fcc PdH
functional: HSE06
cell parameter a: 4.091 Å
expt.: a = 4.11 Å (β, NaCl type, extrapolated to stoichiometric PdH)

NaB15 (Imma, orthorhombic)
functional: r2SCAN
cell parameter a: 5.833 Å
lattice parameter b: 10.257 Å
lattice parameter c: 8.430 Å
expt.: a = 5.847, b = 10.298, c = 8.415 Å (diffraction, on the paper's own axes)